DFT results

When NiCu (Pm-3m) is calculated with DFT-HSE06, the N(E) within ~0.2 eV of E_F is 0.536 states/eV per atom, the spin polarisation of the electronic states near the Fermi level is -58.96 % and the maximum spin magnetic moment on a single atom is 0.821 μB. We ran SevenNet-l3i5 (machine-learned potential) on Sr3Fe2O5 (Immm) and found that its isotropic shear modulus μ (Hill approximation) is 46.27 GPa, its polycrystalline Young's modulus (Hill) is 118.0 GPa, its Poisson's ratio (Hill) is 0.276, its longitudinal sound velocity v_l (polycrystalline) is 5.457 km s⁻¹, its isotropic aggregate V_S is 3.038 km s⁻¹ and its Debye temperature (elastic) is 407.9 K. When AlFeH₆ (#148) is calculated with DFT-r2SCAN (remark: without LO-TO splitting), the ω_max(Γ) is 2054 cm⁻¹. We ran DD-r²SCANH on CsHO (#36) and found that its calculated E_g is 7.28 eV. We ran DFT-HSE06 on Zn2STe (P3m1) (+3% uniaxial strain along [11-20]) and found that its average Poisson strain is -0.829 %. When GaAlTi₁₀ (#12) is calculated with DFT (LDA), the N(E) within ~0.4 eV of E_F is 1.312 states/eV per atom. When IrCoAl2 (Fm-3m) is calculated with MS1, the volume is 12.5 Å³/atom. We ran DFT-r2SCAN on titanium monosilicide (#123) and found that its mass density is 4.402 g/cm3, its mean nearest-neighbor separation is 2.721 Å, its unit cell dimension a is 2.737 Å, its unit-cell edge length c is 3.824 Å and its average nearest-neighbor distance at the 12-coordinate Si site is 2.726 Å. Measurements on TiSi (orthorhombic, Pnma) find a density of 4.32 g/cm³ (theoretical density). We ran DFT-PBEsol on CdK₄As₂ (#166) (pressure: 2 GPa) and found that its electron effective mass is 0.24 m_e. When BeSiBi₂ (#122) is calculated with SCAN+rVV10, the E_form is 0.33 eV/atom. When B-tantalum(V) oxide ((001) biaxial strain, ε = -0.5%) is calculated with AM05, the calculated minimum direct band gap is 3.363 eV. When unstrained Ta2O5 (Amm2) is measured, the band gap is 4.0 eV (powder, diffuse reflectance). We ran r²SCAN+SOC on Si2CGe (P-4m2) (-1.5% uniaxial strain along [100]) and found that its N(E) within ~0.2 eV of E_F is 0.059 states/eV per atom. We ran rVV10 on beryllium selenide (#129) (under uniaxial strain of -1% in the [100] direction) (remark: without LO-TO splitting) and found that its ω_max(Γ) is 595 cm⁻¹. Experimentally, BeSe (F-43m) has a highest zone-centre phonon of 501 cm⁻¹ (film, Raman scattering). When Ga₂Zn₂Y (#139) is calculated with DFT-PBEsol, the N(E) within ~0.2 eV of E_F is 0.250 states/eV per atom, the isotropic shear modulus μ (Hill approximation) is 42.59 GPa, the polycrystalline Young's modulus (Hill) is 109.7 GPa, the elastic constant C11 is 128.3 GPa, the elastic constant C12 is 50.60 GPa and the elastic constant C13 is 72.29 GPa. When Y₂GeMoO₈ (#82) is calculated with CHGNet 0.3.0+D3(BJ) (machine-learned potential) (remark: without LO-TO splitting), the ω_max(Γ) is 785 cm⁻¹. When Zn₂CdMg₂Se₅ (#160) is calculated with DFT-PBEsol (remark: doubtful), the mean clamped-ion dielectric constant is 6.372 and the directionally averaged long-wavelength refractive index is 2.524.